DFT results

Crystal; Space group; System; Theory; Calculated energy gap [eV]; experimental value
Sn3PbO8; No. 65; -; revPBE; 0.00; -
w-aluminum nitride; -; -; HSE; 5.60; band gap = 6.0 eV (hexagonal)
GaAlNP; No. 6; +1.5% shear, axes [001] and [100]; r²SCAN; 0.00; -
Ni2Pt2SiGe3; No. 6; uniaxial ε_[001] = +1%, ε_⊥ = 0; GGA-PBE; 0.00; -
BiCs2AsO4; No. 5; constrained to the Cs2BiSbO4 lattice; HSE; 3.31; -
Ca2Mg2OF6; Pmmn; +2% biaxial strain in the (001) plane; PW91; 4.66; -
Zn4TeO7; F-43m; -; r²SCAN; 0.24; -
SrBaF4; No. 129; -; GW (G0W0@PBE); 9.77; -
Zr2SiGe; Pmmm; -; PW91; 0.00; -
AgSn; R-3m; -; GGA-PBE; 0.00; -
Cu2CdZnO4; P4/mmm; -; HSEsol; 0.00; -
TiZrSr2O6; No. 225; -; WC; 2.44; -
GeSiO4; No. 65; -; PBE0@PBE; 5.89; -
MoVTiN3; No. 156; under 4.5 GPa; r²SCAN; 0.00; -
AlGa5As6; No. 8; biaxially strained by +1% in the (001) plane; r²SCAN; 0.93; -
CsCl-type RuSi; Pm-3m; at 3 GPa; GGA-PBE; 0.00; RuSi (P213) at ambient pressure: band gap = 0.31 eV (activated resistivity)
In4PSb3; P3m1; +0.8% biaxial strain in the (0001) plane; r²SCAN; 0.00; -
hexagonal lanthana; -; biaxially strained by +1.6% in the (0001) plane; HSE06@PBE; 5.56; unstrained La2O3 (P-3m1): band gap = 5.4 eV
AlV2O4; No. 141; -1.5% biaxial strain in (001), no Poisson relaxation; GGA-PBE; 0.00; -
ZnCdMgO3; No. 156; uniaxially strained by +4.5% along [0001]; revPBE+D3; 0.49; -
lithium hydride (LiH); No. 225; +3.6% shear, axes [110] and [001]; GGA-PBE; 2.96; -
α-CdSO4; Pmn21; -1.5% biaxial strain in the (001) plane; PBE0@PBE; 5.80; -
ZrHfSr2O6; No. 225; -; HSE; 5.12; -
tetragonal lanthanum oxyfluoride; No. 129; -; HSE; 6.46; -